First-principles data

| Crystal | Space group | System | Theory | Remark | Result | measured |
|---|---|---|---|---|---|---|
| SrNiSO6 | P312 | +0.5% biaxial strain in the (0001) plane | hybrid DFT (HSE06) | - | lattice constant a 4.700 Å; lattice constant c 5.357 Å; density 4.445 g/cm³; mean distance to the nearest neighbour 1.765 Å; shortest distance from Ni to its first shell of neighbours 1.854 Å; longest distance from Ni to its first shell of neighbours 1.854 Å | - |
| HfPo | P6₃/mmc | - | DFT (r2SCAN) | - | lattice constant a 3.758 Å; lattice constant c 8.301 Å; density 12.68 g/cm³; mean distance to the nearest neighbour 3.002 Å; shortest distance from Hf to another atom 3.002 Å | a = 4.058, c = 6.717 Å |
| langasite-type La₃Ga₅SnO₁₄ | - | - | hybrid DFT (HSE06) | - | lattice constant a 8.281 Å; lattice constant c 5.163 Å; density 6.000 g/cm³; mean distance to the nearest neighbour 1.925 Å; shortest distance from Ga to its first shell of neighbours 1.804 Å; longest distance from Ga to its first shell of neighbours 1.868 Å | a = 8.251, c = 5.146 Å (diffraction) |
| carbon ditelluride (CTe₂) | Ibam | initially orthorhombic Ibam | r2SCAN+rVV10 | - | lattice constant a 6.443 Å; lattice constant b 8.576 Å; lattice constant c 7.224 Å; density 4.447 g/cm³; mean distance to the nearest neighbour 1.909 Å; shortest distance from Te to another atom 1.909 Å | - |
| Cs₂PbZn₂S₄ | C2/m | under biaxial strain of -0.8% in the (001) plane | DFT (r2SCAN) | - | lattice constant a 15.83 Å; lattice constant b 4.065 Å; lattice constant c 8.198 Å; density 4.896 g/cm³; mean distance to the nearest neighbour 2.654 Å; shortest distance from Pb to its first shell of neighbours 2.946 Å | - |
| KCdCrBr6 | P312 | -0.5% biaxial strain in the (0001) plane | hybrid DFT (HSE06) | - | lattice constant a 6.886 Å; lattice constant c 7.347 Å; density 3.759 g/cm³; mean distance to the nearest neighbour 2.641 Å; shortest distance from Br to its first shell of neighbours 2.521 Å; longest distance from Br to its first shell of neighbours 2.777 Å | - |
| CaAs | P6̄2m | ε_[0001] = -0.5%, uniaxial | DFT (r2SCAN) | - | lattice constant a 7.878 Å; lattice constant c 5.896 Å; density 3.616 g/cm³; mean distance to the nearest neighbour 2.772 Å; shortest distance from As to its first shell of neighbours 2.499 Å; longest distance from As to its first shell of neighbours 2.555 Å | unstrained CaAs (P-62m): a = 7.858, c = 5.921 Å (diffraction) |
| MgLu₂O₄ | Cmce | - | hybrid DFT (HSE06) | - | lattice constant a 5.328 Å; lattice constant b 11.36 Å; lattice constant c 5.503 Å; density 8.738 g/cm³; mean distance to the nearest neighbour 2.037 Å | - |
| MnIn₁₂ | Im3̄ | at 3 GPa | DFT (r2SCAN) | - | lattice constant a 8.499 Å; density 7.750 g/cm³; mean distance to the nearest neighbour 3.065 Å; shortest distance from In to its first shell of neighbours 3.065 Å; longest distance from In to its first shell of neighbours 3.250 Å; change in volume -5.883 % | - |
| TaRuCo₂ | I4/mmm | under biaxial strain of -1.6% in the (001) plane | DFT (r2SCAN) | - | lattice constant a 3.647 Å; lattice constant c 7.521 Å; density 13.27 g/cm³; mean distance to the nearest neighbour 2.579 Å; shortest distance from Ru to its first shell of neighbours 2.579 Å; longest distance from Ru to its first shell of neighbours 2.619 Å | - |
| Ir₆SnGe | I4̄2m | - | DFT (r2SCAN) | - | lattice constant a 5.355 Å; lattice constant c 8.396 Å; density 18.55 g/cm³; mean distance to the nearest neighbour 2.551 Å | - |
| CoPt₇ | Fm3̄m | - | DFT (PBEsol) | - | lattice constant a 7.756 Å; density 20.28 g/cm³; mean distance to the nearest neighbour 2.742 Å; shortest distance from Pt to its first shell of neighbours 2.742 Å; longest distance from Pt to its first shell of neighbours 2.742 Å | - |
| ScCu2Ga4 | I4/mmm | at 8 GPa | DFT (PBEsol) | - | lattice constant a 6.467 Å; lattice constant c 4.716 Å; density 7.594 g/cm³; mean distance to the nearest neighbour 2.518 Å; mean distance from the Cu site to its 10 nearest neighbours 2.564 Å | - |
| AgCrF5 | Immm | spins alternating (001) planes | DFT (PBEsol) | - | lattice constant a 3.790 Å; lattice constant b 6.543 Å; lattice constant c 8.158 Å; density 4.184 g/cm³; mean distance to the nearest neighbour 1.893 Å | - |
| RbKBrI | P4/mmm | under biaxial strain of -0.8% in the (110) plane | DFT (PBEsol) | - | lattice constant a 4.877 Å; lattice constant c 6.978 Å; density 3.315 g/cm³; mean distance to the nearest neighbour 3.432 Å; shortest distance from K to its first shell of neighbours 3.432 Å; longest distance from K to its first shell of neighbours 3.489 Å | - |
| C₂H₆O₆ | P2₁/c | at 3 GPa | HSE06+D3 | doubtful: two programs disagree under rVV10 | lattice constant a 5.792 Å; lattice constant b 3.243 Å | C2H6O6 (P21/c): a = 6.121, c = 11.89 Å (298 K, powder X-ray diffraction, on the paper's own axes) |
| WCo₂Rh | I4/mmm | at 5 GPa | DFT (PBEsol) | - | lattice constant a 4.257 Å; lattice constant c 5.355 Å; density 13.85 g/cm³; mean distance to the nearest neighbour 2.514 Å; mean distance from the Rh site to its 14 nearest neighbours 2.679 Å | - |
| Pt₆Cu₈SnPb | P1̄ | under biaxial strain of -1% in the (001) plane | DFT (r2SCAN) | - | lattice constant a 4.632 Å; lattice constant b 7.118 Å; lattice constant c 7.347 Å; density 14.64 g/cm³; mean distance to the nearest neighbour 2.614 Å; shortest distance from Pt to its first shell of neighbours 2.558 Å | - |
| Hf₆PtSn | P3̄ | under biaxial strain of +1.5% in the (0001) plane | DFT (r2SCAN) | - | lattice constant a 7.835 Å; lattice constant c 9.381 Å; density 13.83 g/cm³; mean distance to the nearest neighbour 2.807 Å; shortest distance from Hf to its first shell of neighbours 2.729 Å; longest distance from Hf to its first shell of neighbours 3.523 Å | - |
| corundum-type Mg4Ta2O9 | P-3c1 | +1% biaxial strain in the (11-20) plane | DFT (PBEsol) | - | lattice constant a 5.189 Å; lattice constant c 14.15 Å; density 6.123 g/cm³; mean distance to the nearest neighbour 1.970 Å; shortest distance from O to its first shell of neighbours 1.906 Å; longest distance from O to its first shell of neighbours 2.213 Å | unstrained Mg4Ta2O9 (P-3c1): a = 5.165, c = 14.046 Å (diffraction) |
| PbSrPBr | R3m | - | r2SCAN+rVV10 | - | lattice constant a 4.249 Å; lattice constant c 23.68 Å; density 5.459 g/cm³; mean distance to the nearest neighbour 2.947 Å | - |
| YUO₄ | P4/mmm | under biaxial strain of +2.4% in the (001) plane | DFT (PBEsol) | - | lattice constant a 3.825 Å; lattice constant c 5.244 Å; density 8.463 g/cm³; mean distance to the nearest neighbour 2.297 Å; shortest distance from Y to its first shell of neighbours 2.352 Å; longest distance from Y to its first shell of neighbours 2.352 Å | - |
| Mg5ZnSe3Te3 | P3m1 | -1.5% biaxial strain in the (11-20) plane | hybrid DFT (HSE06) | - | lattice constant a 4.322 Å; lattice constant c 20.95 Å; density 3.893 g/cm³; mean distance to the nearest neighbour 2.587 Å; shortest distance from Zn to its first shell of neighbours 2.464 Å; longest distance from Zn to its first shell of neighbours 2.669 Å | - |
| BaLa₂O₄ | Cmcm | - | DFT (PBEsol) | - | lattice constant a 3.600 Å; lattice constant b 11.93 Å; lattice constant c 11.65 Å; density 6.356 g/cm³; mean distance to the nearest neighbour 2.421 Å | - |